First-principles data

## gallium arsenide
r2SCAN+rVV10 results
incompressibility: 75 GPa
measured: bulk modulus 75.2 GPa (300 K)

## SrCa2UN4 [Fmm2]
DFT-r2SCAN results
formation enthalpy: -1.40 eV/atom

## C15 V2Zr [Fd-3m, No. 227]
Meep, on r2SCAN results
WGP extinction ratio at 365 nm: 31.8 dB
transmittance of the wire-grid polariser at a wavelength of 365 nm: 68 %

## magnesium scandium sulfide [Fd-3m, No. 227]
DFT-HSE06 results
calculated direct band gap: 2.61 eV
measured: band gap 3.0 eV (powder, 300 K, optical)

## BNGS [P321, No. 150]
G₀W₀@r2SCAN (with r2SCAN's spin-orbit coupling added) results
calculated lowest direct G₀W₀ quasiparticle gap including SOC: 6.09 eV
calculated G₀W₀+SOC gap difference Eg(direct) − Eg(fundamental): 0.09 eV

## CoCuAl3 [P3m1]
DFT-r2SCAN results
net magnetic moment μ: 0.00 μB per atom

## HfSb [Cmcm, No. 63]
DFT-r2SCAN results
volume: 22.9 Å3/atom

## Bi3Ba4 [I-43d, No. 220]
r2SCAN+rVV10 results
crystal density: 6.56 g/cc
energy above the convex hull of competing phases: 22 meV atom⁻¹
energy of cohesion: 3.52 eV/atom
total density of states (TDOS) at EF: 1.05 per eV per atom

## CrSnAsO6 [P-31c]
r2SCAN+U results
net magnetic moment μ: 0.00 μB per atom

## Sc5SiSe4 [I4/m, No. 87], (001) slab
DFT-r2SCAN results
surface energy: 0.61 J m⁻²

## ZnYGe [P63/mmc, No. 194], (11-28) slab
r2SCAN+rVV10 results
surface energy: 1.49 J m⁻²

## Ti8C4N3 [C2/m, No. 12]
DFT-r2SCAN results
elastic shear modulus: 182 GPa
tensile modulus: 439 GPa

## HfMo2O8 [P-3m1]
r2SCAN+rVV10 results
interband spacing to the next-higher band at the electron band edge: 0.00 eV
smallest energy separation to the next band among states near the valence band maximum: 0.00 eV
lowest hole effective mass in any crystal direction: 3.90 m0
largest principal effective mass of holes: 4.64 m0
depth of the highest opposite-spin valence state below the valence band maximum: 0.00 eV
energy separation to the next band at the valence band maximum: 0.23 eV

## Mg2Ge3O8 [P63mc], (11-20) surface
DFT-r2SCAN results
ionisation energy: 7.45 eV

## zinc germanate [Pnma, No. 62], (310) slab
DFT-r2SCAN results
surface energy: 0.85 J m⁻²

## Hf4AlN3 [P63/mmc, No. 194], (10-10) slab
DFT-r2SCAN results
work function φ: 3.09 eV

## NbBe2 [P63/mmc]
r2SCAN+rVV10 results
elastic shear modulus: 115 GPa
tensile modulus: 277 GPa

## Nb4BaO10 [C2, No. 5], temperature: 300
Boltzmann equation in PET-MAD, on a structure that the potential relaxed and DFT didn't results
MLIP-BTE ⟨κ_lat⟩ at 300 K: 4.16 W/mK
largest principal value of the lattice thermal conductivity tensor at 300 K (machine learning interatomic potential, phonon BTE): 8.02 W/mK
smallest eigenvalue of κ_lat (ML potential, phonon BTE, T = 300 K): 1.85 W/mK
max/min LTC anisotropy at 300 K (MLIP-BTE): 4.33
average isotopically pure lattice thermal conductivity at 300 K (BTE, machine-learning potential): 4.16 W/mK
mean relative phonon linewidth at 300 K (BTE, machine-learning potential): 3.45 %

## Ti3Fe [Immm]
DFT-r2SCAN results
crystal density: 5.48 g/cc
energy above the convex hull of competing phases: 37 meV atom⁻¹
energy of cohesion: 4.76 eV/atom
total density of states (TDOS) at EF: 0.87 per eV per atom

## ordered Mg0.25Zn0.75O [Cm, No. 8]
PBE0 results
Eg (PBE0): 3.77 eV
measured: Mg0.25Zn0.75O (alloy, P63mc): band gap 3.83 eV (film, optical absorption)

## AlFeZr [Amm2, No. 38]
DFT-r2SCAN results
remark: the magnetic order is undecided
site magnetic moment (max.): 2.52 μ_B
magnetic polarization J: 0.12 T
magnitude of the spin polarization at the Fermi level: 21 %
energy advantage of parallel spin alignment over the best alternative arrangement: -13 meV per magnetic atom

## Ga3Ti5B [P63/mcm, No. 193]
DFT-r2SCAN results
formation enthalpy: -0.59 eV/atom

## Ge5Te6 [C2/c, No. 15], no spin
DFT-r2SCAN results
formation enthalpy: -0.01 eV/atom

## Zn3RuSc2 [R-3m, No. 166]
DFT-r2SCAN results
net magnetic moment μ: 0.00 μB per atom